Crystal  Space group  Case  observed  Method  Result
Sc9Mo8Re3Ge4Si12  Pm  element: Ge  -  a learned potential, harmonic, on a structure that the potential relaxed and DFT didn't  lowest optical phonon at Γ (negative if imaginary) by a learned potential 76 cm⁻¹; highest phonon at Γ without the LO shift by a learned potential 435 cm⁻¹; lowest phonon among the waves that double the cell (negative if imaginary) by a learned potential 46 cm⁻¹; most imaginary phonon (negative, or 0 if there is none) by a learned potential 0 cm⁻¹; top of the phonon spectrum by a learned potential 437 cm⁻¹; mean phonon frequency by a learned potential 251 cm⁻¹
yttrium titanium ruthenium oxide (YTiRuO₆)  P2₁/c, No. 14  -  -  a learned potential, harmonic, on a structure that the potential relaxed and DFT didn't  lowest optical phonon at Γ (negative if imaginary) by a learned potential 71 cm⁻¹; highest phonon at Γ without the LO shift by a learned potential 818 cm⁻¹; lowest phonon among the waves that double the cell (negative if imaginary) by a learned potential 52 cm⁻¹; most imaginary phonon (negative, or 0 if there is none) by a learned potential 0 cm⁻¹; top of the phonon spectrum by a learned potential 825 cm⁻¹; mean phonon frequency by a learned potential 382 cm⁻¹
tantalum boride (TaB)  Cmcm, No. 63  -  -  a learned potential, harmonic, on a structure that the potential relaxed and DFT didn't  lowest optical phonon at Γ (negative if imaginary) by a learned potential 168 cm⁻¹; highest phonon at Γ without the LO shift by a learned potential 604 cm⁻¹; lowest phonon among the waves that double the cell (negative if imaginary) by a learned potential 127 cm⁻¹; most imaginary phonon (negative, or 0 if there is none) by a learned potential 0 cm⁻¹; top of the phonon spectrum by a learned potential 673 cm⁻¹; mean phonon frequency by a learned potential 373 cm⁻¹
K2 Na1 S3 Sb1 Se1  Cm, No. 8  -  -  a learned potential, harmonic, on a structure that the potential relaxed and DFT didn't  lowest optical phonon at Γ (negative if imaginary) by a learned potential 68 cm⁻¹; highest phonon at Γ without the LO shift by a learned potential 384 cm⁻¹; lowest phonon among the waves that double the cell (negative if imaginary) by a learned potential -7 cm⁻¹; top of the phonon spectrum by a learned potential 402 cm⁻¹
intermetallic BaNi₁₀  P3̄, No. 147  element: Ba  -  a learned potential, harmonic, on a structure that the potential relaxed and DFT didn't  lowest optical phonon at Γ (negative if imaginary) by a learned potential 13 cm⁻¹; highest phonon at Γ without the LO shift by a learned potential 301 cm⁻¹; lowest phonon among the waves that double the cell (negative if imaginary) by a learned potential 3 cm⁻¹; most imaginary phonon (negative, or 0 if there is none) by a learned potential 0 cm⁻¹; top of the phonon spectrum by a learned potential 305 cm⁻¹; mean phonon frequency by a learned potential 190 cm⁻¹
Rb3TaSeS3  R3m  -  -  a learned potential, harmonic, on a structure that the potential relaxed and DFT didn't  lowest optical phonon at Γ (negative if imaginary) by a learned potential 43 cm⁻¹; highest phonon at Γ without the LO shift by a learned potential 428 cm⁻¹; lowest phonon among the waves that double the cell (negative if imaginary) by a learned potential -24 cm⁻¹; most imaginary phonon (negative, or 0 if there is none) by a learned potential -24 cm⁻¹; top of the phonon spectrum by a learned potential 437 cm⁻¹
Fe2 Gd1 K1 O12 Ti4  P4₂mc, No. 105  -  -  a learned potential, harmonic, on a structure that the potential relaxed and DFT didn't  lowest optical phonon at Γ (negative if imaginary) by a learned potential 83 cm⁻¹; highest phonon at Γ without the LO shift by a learned potential 806 cm⁻¹; lowest phonon among the waves that double the cell (negative if imaginary) by a learned potential 70 cm⁻¹; most imaginary phonon (negative, or 0 if there is none) by a learned potential 0 cm⁻¹; top of the phonon spectrum by a learned potential 826 cm⁻¹; mean phonon frequency by a learned potential 352 cm⁻¹
intermetallic PdSn₄  Ccce, No. 68  -  -  a learned potential, harmonic, on a structure that the potential relaxed and DFT didn't  lowest optical phonon at Γ (negative if imaginary) by a learned potential 43 cm⁻¹; highest phonon at Γ without the LO shift by a learned potential 168 cm⁻¹; lowest phonon among the waves that double the cell (negative if imaginary) by a learned potential 22 cm⁻¹; most imaginary phonon (negative, or 0 if there is none) by a learned potential 0 cm⁻¹; top of the phonon spectrum by a learned potential 168 cm⁻¹; mean phonon frequency by a learned potential 104 cm⁻¹
intermetallic LaAgCd₁₀  I4₁/amd, No. 141  element: La  -  a learned potential, harmonic, on a structure that the potential relaxed and DFT didn't  lowest optical phonon at Γ (negative if imaginary) by a learned potential 20 cm⁻¹; highest phonon at Γ without the LO shift by a learned potential 174 cm⁻¹; lowest phonon among the waves that double the cell (negative if imaginary) by a learned potential 8 cm⁻¹; most imaginary phonon (negative, or 0 if there is none) by a learned potential 0 cm⁻¹; top of the phonon spectrum by a learned potential 174 cm⁻¹; mean phonon frequency by a learned potential 95 cm⁻¹
titanium molybdenum nitride (TiMo₄N₃)  Cmcm, No. 63  -  -  a learned potential, harmonic, on a structure that the potential relaxed and DFT didn't  lowest optical phonon at Γ (negative if imaginary) by a learned potential 83 cm⁻¹; highest phonon at Γ without the LO shift by a learned potential 667 cm⁻¹; lowest phonon among the waves that double the cell (negative if imaginary) by a learned potential 39 cm⁻¹; most imaginary phonon (negative, or 0 if there is none) by a learned potential 0 cm⁻¹; top of the phonon spectrum by a learned potential 674 cm⁻¹; mean phonon frequency by a learned potential 339 cm⁻¹
Ba1 Ga1 Ir1 K1 O6  F4̄3m, No. 216  -  -  a learned potential, harmonic, on a structure that the potential relaxed and DFT didn't  lowest optical phonon at Γ (negative if imaginary) by a learned potential 149 cm⁻¹; highest phonon at Γ without the LO shift by a learned potential 799 cm⁻¹; lowest phonon among the waves that double the cell (negative if imaginary) by a learned potential 92 cm⁻¹; most imaginary phonon (negative, or 0 if there is none) by a learned potential 0 cm⁻¹; top of the phonon spectrum by a learned potential 799 cm⁻¹; mean phonon frequency by a learned potential 311 cm⁻¹
H4 O3 Zn1  P1, No. 1  -  -  a learned potential, harmonic, on a structure that the potential relaxed and DFT didn't  lowest optical phonon at Γ (negative if imaginary) by a learned potential 76 cm⁻¹; highest phonon at Γ without the LO shift by a learned potential 3780 cm⁻¹; lowest phonon among the waves that double the cell (negative if imaginary) by a learned potential 37 cm⁻¹; most imaginary phonon (negative, or 0 if there is none) by a learned potential 0 cm⁻¹; top of the phonon spectrum by a learned potential 3783 cm⁻¹; mean phonon frequency by a learned potential 1043 cm⁻¹
BaPr3Cu4  Pmmm  element: Ba  -  a learned potential, harmonic, on a structure that the potential relaxed and DFT didn't  lowest optical phonon at Γ (negative if imaginary) by a learned potential 34 cm⁻¹; highest phonon at Γ without the LO shift by a learned potential 208 cm⁻¹; lowest phonon among the waves that double the cell (negative if imaginary) by a learned potential 16 cm⁻¹; most imaginary phonon (negative, or 0 if there is none) by a learned potential 0 cm⁻¹; top of the phonon spectrum by a learned potential 218 cm⁻¹; mean phonon frequency by a learned potential 103 cm⁻¹
intermetallic YPtGa₆  P4/mmm, No. 123  element: Y  -  a learned potential, harmonic, on a structure that the potential relaxed and DFT didn't  lowest optical phonon at Γ (negative if imaginary) by a learned potential 33 cm⁻¹; highest phonon at Γ without the LO shift by a learned potential 273 cm⁻¹; lowest phonon among the waves that double the cell (negative if imaginary) by a learned potential -53 cm⁻¹; most imaginary phonon (negative, or 0 if there is none) by a learned potential -53 cm⁻¹; top of the phonon spectrum by a learned potential 279 cm⁻¹
tungsten oxide (WO₃)  P4̄2₁c, No. 114  -  -  a learned potential, harmonic, on a structure that the potential relaxed and DFT didn't  lowest optical phonon at Γ (negative if imaginary) by a learned potential 54 cm⁻¹; highest phonon at Γ without the LO shift by a learned potential 1083 cm⁻¹; lowest phonon among the waves that double the cell (negative if imaginary) by a learned potential 53 cm⁻¹; most imaginary phonon (negative, or 0 if there is none) by a learned potential 0 cm⁻¹; top of the phonon spectrum by a learned potential 1083 cm⁻¹; mean phonon frequency by a learned potential 413 cm⁻¹
spinel CdGa₂O₄  Fd3̄m, No. 227  -  -  a learned potential, harmonic, on a structure that the potential relaxed and DFT didn't  lowest optical phonon at Γ (negative if imaginary) by a learned potential 138 cm⁻¹; highest phonon at Γ without the LO shift by a learned potential 745 cm⁻¹; lowest phonon among the waves that double the cell (negative if imaginary) by a learned potential 71 cm⁻¹; most imaginary phonon (negative, or 0 if there is none) by a learned potential 0 cm⁻¹; top of the phonon spectrum by a learned potential 745 cm⁻¹; mean phonon frequency by a learned potential 362 cm⁻¹
calcium iron oxide (Ca₉FeO₁₀)  C2/m, No. 12  element: Fe  -  a learned potential, harmonic, on a structure that the potential relaxed and DFT didn't  lowest optical phonon at Γ (negative if imaginary) by a learned potential 127 cm⁻¹; highest phonon at Γ without the LO shift by a learned potential 520 cm⁻¹; lowest phonon among the waves that double the cell (negative if imaginary) by a learned potential 87 cm⁻¹; most imaginary phonon (negative, or 0 if there is none) by a learned potential 0 cm⁻¹; top of the phonon spectrum by a learned potential 577 cm⁻¹; mean phonon frequency by a learned potential 301 cm⁻¹
potassium neodymium oxide (KNdO₂)  P6₃/mmc, No. 194  -  -  a learned potential, harmonic, on a structure that the potential relaxed and DFT didn't  lowest optical phonon at Γ (negative if imaginary) by a learned potential 41 cm⁻¹; highest phonon at Γ without the LO shift by a learned potential 467 cm⁻¹; lowest phonon among the waves that double the cell (negative if imaginary) by a learned potential 27 cm⁻¹; most imaginary phonon (negative, or 0 if there is none) by a learned potential 0 cm⁻¹; top of the phonon spectrum by a learned potential 503 cm⁻¹; mean phonon frequency by a learned potential 233 cm⁻¹
Zr2Nb5Pb  P4/mmm  -  -  a learned potential, harmonic, on a structure that the potential relaxed and DFT didn't  lowest optical phonon at Γ (negative if imaginary) by a learned potential 45 cm⁻¹; highest phonon at Γ without the LO shift by a learned potential 206 cm⁻¹; lowest phonon among the waves that double the cell (negative if imaginary) by a learned potential 14 cm⁻¹; most imaginary phonon (negative, or 0 if there is none) by a learned potential 0 cm⁻¹; top of the phonon spectrum by a learned potential 211 cm⁻¹; mean phonon frequency by a learned potential 140 cm⁻¹
tungsten boride (WB₂)  P6₃/mmc, No. 194  -  -  a learned potential, harmonic, on a structure that the potential relaxed and DFT didn't  lowest optical phonon at Γ (negative if imaginary) by a learned potential 154 cm⁻¹; highest phonon at Γ without the LO shift by a learned potential 784 cm⁻¹; lowest phonon among the waves that double the cell (negative if imaginary) by a learned potential 101 cm⁻¹; most imaginary phonon (negative, or 0 if there is none) by a learned potential 0 cm⁻¹; top of the phonon spectrum by a learned potential 784 cm⁻¹; mean phonon frequency by a learned potential 491 cm⁻¹
barium strontium manganese oxide (BaSr₃Mn₄O₁₂)  R3̄m, No. 166  -  -  a learned potential, harmonic, on a structure that the potential relaxed and DFT didn't  lowest optical phonon at Γ (negative if imaginary) by a learned potential -199 cm⁻¹; highest phonon at Γ without the LO shift by a learned potential 777 cm⁻¹; lowest phonon among the waves that double the cell (negative if imaginary) by a learned potential -103 cm⁻¹; most imaginary phonon (negative, or 0 if there is none) by a learned potential -199 cm⁻¹; top of the phonon spectrum by a learned potential 788 cm⁻¹
chalcopyrite LiGaTe₂  -  -  highest zone-centre phonon 340 cm⁻¹ (Raman and infrared spectra)  a learned potential, harmonic, on a structure that the potential relaxed and DFT didn't  lowest optical phonon at Γ (negative if imaginary) by a learned potential 50 cm⁻¹; highest phonon at Γ without the LO shift by a learned potential 336 cm⁻¹; lowest phonon among the waves that double the cell (negative if imaginary) by a learned potential 32 cm⁻¹; most imaginary phonon (negative, or 0 if there is none) by a learned potential 0 cm⁻¹; top of the phonon spectrum by a learned potential 355 cm⁻¹; mean phonon frequency by a learned potential 173 cm⁻¹
CaMgAl4C4  P2/m  element: Mg  -  a learned potential, harmonic, on a structure that the potential relaxed and DFT didn't  lowest optical phonon at Γ (negative if imaginary) by a learned potential 179 cm⁻¹; highest phonon at Γ without the LO shift by a learned potential 711 cm⁻¹; lowest phonon among the waves that double the cell (negative if imaginary) by a learned potential 124 cm⁻¹; most imaginary phonon (negative, or 0 if there is none) by a learned potential 0 cm⁻¹; top of the phonon spectrum by a learned potential 794 cm⁻¹; mean phonon frequency by a learned potential 422 cm⁻¹
intermetallic LaAg₂Cd₉  I4₁/amd, No. 141  element: La  -  a learned potential, harmonic, on a structure that the potential relaxed and DFT didn't  lowest optical phonon at Γ (negative if imaginary) by a learned potential 28 cm⁻¹; highest phonon at Γ without the LO shift by a learned potential 172 cm⁻¹; lowest phonon among the waves that double the cell (negative if imaginary) by a learned potential 23 cm⁻¹; most imaginary phonon (negative, or 0 if there is none) by a learned potential 0 cm⁻¹; top of the phonon spectrum by a learned potential 174 cm⁻¹; mean phonon frequency by a learned potential 98 cm⁻¹